{"compound": "CdHgZnTe3(11-20) surface", "space_group": "P3m1", "system": "9.0 Å film", "method": "DFT-r2SCAN", "average nearest-neighbor distance [Å]": 2.701, "slab thickness d between the centres of the outermost atoms [Å]": 7.612, "shortest interatomic contact [Å]": 2.594}
{"compound": "Rh3Co2Ru2Ti", "space_group": "Pmm2", "method": "DFT-r2SCAN", "net spin moment [Bohr magnetons per atom]": 0.54}
{"compound": "InGa5Al2N8", "space_group": "P-4m2", "system": "V_N^× (next to 1 Al, 2 Ga and 1 In), 32-atom cell, from the pure elements", "method": "DFT-r2SCAN", "E_f [eV]": 3.83}
{"compound": "tilasite (CaMgAsO4F)", "system": "P_O (3-fold site), 12.5% P", "method": "GW (G0W0 from r2SCAN)", "calculated energy of the lowest unoccupied state relative to the highest occupied state [eV]": 2.424}
{"compound": "Hf2TeSe7", "space_group": "Pm", "method": "r2SCAN+SOC", "enthalpy of formation [eV/atom]": -0.82}
{"compound": "Ta3CrAl2C2", "space_group": "P3m1", "system": "Cr_Al^× (12-fold site), 32-atom cell", "method": "DFT-r2SCAN", "average outward displacement of the defect's nearest neighbors [Å]": -0.005, "largest displacement magnitude among host-lattice atoms [Å]": 0.071}
{"compound": "Ti6Ga2C", "space_group": "Fm-3m", "method": "DFT-PBEsol", "net spin moment [Bohr magnetons per atom]": 0.21}
{"compound": "Ga8Se3S5", "space_group": "P1", "system": "neutral S-on-Se antisite (site 1 of 3), 32-atom cell", "method": "PBEsol+D3", "calculated widest gap in the density of states around EF [eV]": 1.322, "calculated energy of the lowest unoccupied state relative to the highest occupied state [eV]": 1.322}
{"compound": "scheelite-type LuVO4", "space_group": "I41/a", "system": "Sn_V, 1 in 4", "method": "HSEsol", "calculated widest gap in the density of states around EF [eV]": 3.432, "calculated energy of the lowest unoccupied state relative to the highest occupied state [eV]": 0.055, "total magnetic moment per cell [μ_B]": 1, "maximum atom-resolved spin moment [μ_B]": 0.246, "experiment": "undoped LuVO4 (I41/amd): band gap 3.76 eV (optical absorption)"}
{"compound": "Sn4Ge4Se5Te3", "space_group": "Pm", "method": "rev-vdW-DF2", "orientationally averaged effective hole mass (harmonic average) [mₑ]": 0.289}
{"compound": "BeZnGe2As4(100) surface", "space_group": "I-4", "system": "8.3 Å film", "method": "SOGGA", "remark": "doubtful: it includes the strain energy of another functional's geometry", "surface energy σ [J/m2]": 1.02}
{"compound": "Ti4Ir3", "space_group": "P-1", "method": "DFT-HSE06", "remark": "doubtful: it includes the strain energy of another functional's geometry", "enthalpy of formation [eV/atom]": -0.92}
{"compound": "Mg2Nb2O7(010) surface", "space_group": "C2/m", "system": "13.1 Å film", "method": "DFT-HSE06", "calculated band-gap energy [eV]": 5.25}
{"compound": "Nb4InC2P", "space_group": "P-6m2", "system": "As_P, 1 in 4", "method": "rVV10", "density of states within about 0.4 eV of the Fermi energy [states/eV per atom]": 0.434}
{"compound": "InAl2As3(100) surface", "space_group": "Pmn21", "system": "12.3 Å film", "method": "r2SCAN+rVV10", "ionisation energy [eV]": 5.48}
{"compound": "Mo3B2", "space_group": "P4/mbm", "method": "SCAN+rVV10", "density of states within about 0.4 eV of the Fermi energy [states/eV per atom]": 0.482}